vdW-DF-cx gives cotunnite (PbCl₂) in Pnma a V/N of 25.6 Å³ per atom. Measurements on it find a volume of 25.91 Å³/atom (diffraction).
PBE0 gives orthorhombic Ta₃N₅ a V/N of 12.7 Å³ per atom. When it is measured, the volume is 12.82 Å³/atom (diffraction).
MS2 gives full-Heusler Rh₂MnGe a V/N of 13.6 Å³ per atom.
optB88-vdW gives monazite NdPO₄ a V/N of 12.4 Å³ per atom. Experiment gives it a volume of 12.14 Å³/atom (diffraction).
r2SCANh predicts that BaH2 in Pnma has a V/N of 18.5 Å³ per atom. In the lab, it shows a volume of 18.54 Å³/atom (diffraction).
LDA predicts that BaSnS₂ in P2₁/c has a V/N of 26.9 Å³ per atom. As measured, it has a volume of 28.57 Å³/atom (diffraction).
vdW-DF3-opt2 predicts that ZrW2O8 in P213 has a V/N of 17.9 Å³ per atom. As measured, ZrW2O8 (P213) has a volume of 17.44 Å³/atom (diffraction).
r2SCAN+rVV10 gives AgI in F4̄3m a V/N of 34.6 Å³ per atom. Experiment gives AgI (F-43m) a volume of 34.31 Å³/atom (diffraction).